Calculated properties

Crystal	Space group	Case	Theory	Volume [Å³/atom]	measured
tetragonal Ga1 Pd5 Zr1	No. 123	-1% uniaxial strain parallel to [001]	r2SCAN+SOC	16.1	-
monoclinic Fe2 Mn1 Ni2 Pt1	No. 12	-	DFT (PBEsol)	12.0	-
trigonal Cd2 S5 Te1 Zn4	No. 143	-	PET-OMAD-S (machine-learned potential)	22.2	-
CdHfF6	R-3	at 6 GPa	PET-OMat-S+D3(BJ) (machine-learned potential)	13.5	-
InGaBi2	Pmm2	-	DFT (PBEsol)	26.9	-
tetragonal Co2 W1 Zn1	No. 123	biaxially strained by -0.8% in the (001) plane	DFT-LDA	11.7	-
monoclinic S5 Se3 Sn3 W1	No. 8	-	r2SCAN meta-GGA	24.8	-
tetragonal Cs1 Li2 Rb1 Te2	No. 99	-	ωB97X	34.6	-
hexagonal close-packed Lu	-	+1.5% uniaxial strain parallel to [11-20]	SevenNet-l3i5 (machine-learned potential)	29.7	unstrained Lu (P63/mmc): volume 29.69 Å³/atom (diffraction)
tetragonal In2 Mn1	No. 123	-	PET-OMat-S (machine-learned potential)	20.2	-
Mg4Ir3RhPt4Zn4	P-43m	-	SCAN+rVV10	13.8	-
β-Sn	-	-1.2% uniaxial strain parallel to [001]	GFN1-xTB (tight binding)	22.0	unstrained Sn (I41/amd): volume 27.05 Å³/atom (diffraction)
trigonal As2 In6 N3 P1	No. 156	P3m1 chemical order, 17% hetero-pairs	r2SCAN meta-GGA	21.1	-
tetragonal Cd1 Pb1 S4 Sn2	No. 139	-	r2SCAN meta-GGA	24.0	-
TiZrO4	C2/m	-3% uniaxial strain along [001]	DFT (PBEsol)	13.1	-
rhombohedral Al2 Co2 Ti1	No. 160	-1% uniaxial strain parallel to [0001]	PET-OMat-S (machine-learned potential)	13.4	-
tetragonal Ba2 Cu1 Fe1 O3 S1	No. 129	biaxially strained by -2.4% in the (100) plane	r2SCAN meta-GGA	16.2	-
orthorhombic Ir7 Nb5	No. 25	-	PET-OMat-S (machine-learned potential)	15.9	-
triclinic S5 Se1 Te2 Zr4	No. 1	-	rVV10	25.9	-
tetragonal Ca2 Ge1 Si1 Sr2	No. 115	under an applied pressure of 1.5 GPa	r2SCAN meta-GGA	32.6	-
tetragonal Se1 Sn1	No. 139	-	MACE-MPA-0 (machine-learned potential)	30.0	Se1 Sn1 (Fm-3m): volume 27.27 Å³/atom (diffraction)
Al5As4Sb	Imm2	+1.2% biaxial strain in the (001) plane	r2SCAN meta-GGA	24.4	-
cubic Hf3N4	No. 220	biaxially strained by +1.5% in the (110) plane	DFT (PBEsol)	10.7	unstrained Hf3N4 (I-43d): volume 10.75 Å³/atom (diffraction)
orthorhombic Ir1 Nb5	No. 65	under an applied pressure of 8 GPa	MS-B86bl	16.4	-